Calculated properties

CaAl2Si2-type BaCd2As2 (P-3m1, trigonal) / DFT-r2SCAN / high-frequency dielectric constant ε_∞ (r2SCAN) 11.73
monoclinic Cs3NiO2(O2)2 (C2/c, monoclinic) / r²SCAN+U / E_form -1.09 eV per atom
triclinic CuMn(CO3)2 (P-1, triclinic), start: HSE06 / spin-polarised G0W0 from HSE06 (with PBE+U's spin-orbit coupling added) / SOC-corrected G₀W₀ bandgap (HSE06 starting point) 4.32 eV / conduction band edge spin splitting (HSE06+G0W0 with SOC) 2.41 eV / E(lowest empty d) − E_CBM (G₀W₀/HSE06 + SOC) 0.00 eV
RbTlCrF4 (I-4m2) / r²SCAN+U / E_form -2.49 eV per atom
tetragonal Tb2Pd2Pb (P4/mbm, tetragonal) / DFT-PBE / mass per unit volume 10.65 g/cm³ / energy relative to competing phases -39 meV atom⁻¹ / electronic density of states at the Fermi level N(E_F) 0.58 per eV per atom
tetragonal NaZn2InSe4 (I-4, tetragonal) / DFT-r2SCAN / mass per unit volume 4.64 g/cm³ / energy of cohesion 2.95 eV per atom
tetragonal RbVN2 (I-42d, tetragonal) / DFT-r2SCAN / mass per unit volume 4.00 g/cm³ / energy relative to competing phases -207 meV atom⁻¹ / energy of cohesion 4.70 eV per atom
LaNb3O6 (Cm) / G0W0 from r²SCAN / calculated E_g,dir − E_g (G0W0, no excitonic effects) 0.32 eV
orthorhombic Sc2Mn4SiP2 (Amm2, orthorhombic) / DFT-r2SCAN / E_form -0.80 eV per atom
orthorhombic Ba5I8Cl2 (Immm, orthorhombic) / DFT-PBE / E_form -1.96 eV per atom
NaNb4O10 (Cmmm) / DFT-r2SCAN / E_form -2.78 eV per atom
monoclinic K2NaSc3Zr2O10 (Cm, monoclinic) / r²SCAN+rVV10 / shear modulus G 36 GPa / E 93 GPa
tetragonal Be2SeI2 (I-4m2, tetragonal) / DFT-r2SCAN / E_form -0.73 eV per atom
hexagonal ZrBeB (P63/mmc, hexagonal) / DFT-r2SCAN / mass per unit volume 5.24 g/cm³ / energy relative to competing phases 20 meV atom⁻¹ / energy of cohesion 5.86 eV per atom / electronic density of states at the Fermi level N(E_F) 0.36 per eV per atom
orthorhombic CaSn2Cl6 (Amm2, orthorhombic) / DFT-HSE06 / calculated bandgap 3.65 eV
tetragonal EuPd2Bi2 (P4/nmm, tetragonal) / r²SCAN+rVV10 / E_form -0.63 eV per atom
hexagonal Mg2Cr3O8 (P63mc, hexagonal) / r²SCAN+U / magnetic moment 0.46 μB/atom
tetragonal Na5Mn6Sb4As2 (I4/mmm, tetragonal) / DFT-PBE / calculated bandgap 0.00 eV
hexagonal LaRh2Ga3 (P6/mmm, hexagonal) / DFT-r2SCAN / volume 17.9 Å³/atom
tetragonal LaMn2Ge2 (I4/mmm, tetragonal) / DFT-PBEsol / maximum on-site magnetic moment 2.00 Bohr magnetons / spontaneous magnetization 0.00 T / unsigned degree of spin polarisation at E_F 0.0 % / energy by which FM order is favored over the best competing order -10 meV per magnetic atom; vs experiment: ordered moment 3.13 μB (ThCr2Si2-type tetragonal, for Mn, 28 K, powder neutron diffraction), net moment 0.624 μB/atom (roughly, the net moment of a noncollinear order, at 10 K, by SQUID magnetometry, on a single crystal)
cubic Ca7Mg (Im-3m, cubic) / DFT-r2SCAN / E_form 0.03 eV per atom
orthorhombic Na2Mn(SO4)F2 (Cmcm, orthorhombic) / DFT-r2SCAN / calculated minimum vertical gap between the valence and conduction bands 3.56 eV
monoclinic Cu2MgTiO4 (C2/c, monoclinic) / DFT-r2SCAN / shear modulus G 55 GPa / E 147 GPa
PrSiB3 (Pmmm), no spin / DFT-PBE / volume 13.3 Å³/atom